First-principles data

r²SCAN run on zinc blende SiGe in No. 216, +1.2% strain applied along the [001] axis finished: E_strained − E_unstrained = 1.174 meV per atom, uniaxial tensile stress (negative in compression) = 1.483 GPa
PBEsol run on Sn2HfSiO8 in C2/m finished: B0 = 215 GPa
PBEsol run on orthorhombic Cd5Se3Te2 in No. 44 finished: theoretical band-gap energy = 0.4 eV [lab value: CdSe0.6Te0.4 (hexagonal, P63mc): band gap = 1.55 eV (film, optical absorption)]
LDA run on rhombohedral PbCdSSe in No. 160 finished: E_f = -0.5 eV atom⁻¹